First-principles data

When MnFe (space group Pm-3m) is calculated with DFT (LDA), the magnetic moment per atom is 1.5 μB per atom.
We ran DFT-r2SCAN on monoclinic mercury gallium aluminum chloride (Hg₂GaAlCl₄) (space group Cm) and found that its volume is 29 Å³/atom.
When La2CdZnBi2O2 (space group P-4m2) is calculated with DFT-PBEsol (remark: without LO-TO splitting), the top zone-centre optical mode is 352 1/cm.
In the lab, unstrained InGaS3 (P61) shows a = 6.631, c = 17.929 Å (single crystal, 100 K, single-crystal X-ray diffraction). We ran DFT-HSE06 on hexagonal indium gallium sulfide (InGaS₃) (space group P6₁) (+2% biaxial strain parallel to (0001)) and found that its lattice parameter a is 6.927 Å, its lattice parameter c is 17.93 Å, its crystal density is 3.755 g/cc, its mean nearest-neighbor separation is 2.322 Å, its minimum first-shell distance around In is 2.513 Å and its longest In bond length in the first coordination shell is 2.670 Å.
When monoclinic cadmium hafnium zirconium nitride (Cd₂HfZrN₄) (space group P2/m) is calculated with DFT-r2SCAN (remark: doubtful), the conduction-band effective mass is 0.80 m_0.
We ran DFT-r2SCAN on orthorhombic ordered PbGe₀.₈Sn₀.₂ (space group Imm2) and found that its crystal density is 7.257 g/cc, its mean nearest-neighbor separation is 2.744 Å, its lattice parameter a is 4.410 Å, its unit-cell edge length b is 4.494 Å, its lattice parameter c is 33.37 Å and its average distance from the Pb site to its 4 nearest neighbors is 2.898 Å.
When tetragonal rubidium lithium selenide (RbLiSe) (space group P4/nmm) (+1.2% [100] uniaxial strain) is calculated with rev-vdW-DF2, the volume is 27 Å³/atom.
We ran EAM (force field) on monoclinic Co-Pd-Ni compound Co₃PdNi₄ (space group C2/m) (under 2.5 GPa) and found that its volume is 11 Å³/atom.
When tetragonal Ba-Mn-In compound BaMn₂In₂ (space group I4/mmm) is calculated with DFT-r2SCAN, the magnetic moment per atom is 0.0 μB per atom.
We ran DD-RSH-CAM on C14H8Fe2N6O4S4 (space group P-1) (at 4 GPa) and found that its highest spin moment of any atom is 3.693 μB.
We ran HSE03+SOC on trigonal Mg4 S1 Sn2 Te5 (space group P3m1) (remark: doubtful: the gap is so narrow that the bands may be crossed or inverted) and found that its theoretical minimum direct energy gap is 0.846 eV.
We ran PET-OMat-S (machine-learned potential) on a 2D sheet of Mo1 S3 Se1 W1 (uniaxial strain of +1% in the sheet plane, transverse to the shortest primitive vector) and found that its wavenumber of the lowest-lying optical phonon at the Brillouin zone centre (negative if imaginary) is 121.2 1/cm.
We ran DFT (LDA) on tetragonal cobalt palladium silicide (CoPd₇Si₂) (space group I4/mmm) and found that its magnetic moment per atom is 0.2 μB per atom.
We ran DFT-HSE06 on monoclinic Cr-Ru-Rh compound CrRu₂Rh₆ (space group C2/m) (+2.4% biaxial strain parallel to (001), zero out-of-plane strain) and found that its theoretical E_gap is 0.0 eV.
When monoclinic C₇H₆N₂S₈ (space group C2) is calculated with rVV10, the bulk modulus is 16 GPa.
Measurements on CsNiF3 (phase not stated) find a saturation moment per atom of 0.12 μB (4.2 K, not the form ordering near 2.7 K). When hexagonal cesium nickel fluoride (ferromagnetic (0001) sheets with alternating magnetization) is calculated with PBEsol+U, the magnetic moment per atom is 0.0 μB per atom.
When NaSO4 (space group P-1) is calculated with HSE06+BSE, the binding energy Eb of the lowest-energy direct exciton is 4.413 eV, the E_opt (first bright exciton) is 5.659 eV and the strong-absorption onset (α = 10 μm⁻¹) is 5.526 eV.
When Li2TlAsS4 (space group I-42m) (+1.5% biaxial strain in the (100) plane, other dimensions held) is calculated with DFT-r2SCAN (remark: doubtful), the hole effective mass (harmonic mean over directions) is 0.569 m_0.
When tetragonal CO₂ (carbon dioxide) (space group P4₂/mnm) is calculated with HSE06+D3 (remark: doubtful: two programs disagree under rVV10), the lattice parameter a is 4.347 Å.
We ran DFT-HSE06 on tetragonal Sc-Zn-Au-Ag compound Sc₄ZnAuAg₆ (space group I4mm) and found that its DOS within ~0.4 eV of EF is 0.245 states/eV per atom.
We ran DFT-HSE06 on tetragonal lithium zinc scandium oxide (LiZn₂ScO₄) (space group I4̄) and found that its crystal density is 4.219 g/cc and its mean nearest-neighbor separation is 1.987 Å.
We ran SG4 on tetragonal calcium silver telluride (CaAgTe₂) (space group P4/mmm) and found that its reflectance (589 nm) is 22.71 %, its index of refraction at 589 nm is 2.289, its 589 nm extinction coefficient is 1.014, its index of refraction at 193 nm is 1.514 and its 193 nm extinction coefficient is 2.031.
We ran sX-LDA on VBr3 (space group C2/m) (spins ferromagnetic) and found that its highest spin moment of any atom is 2.070 μB.
We ran DFT-r2SCAN on tetragonal Cs1 O1 S2 V2 (space group P4/mmm) and found that its magnetic moment per atom is 0.0 μB per atom.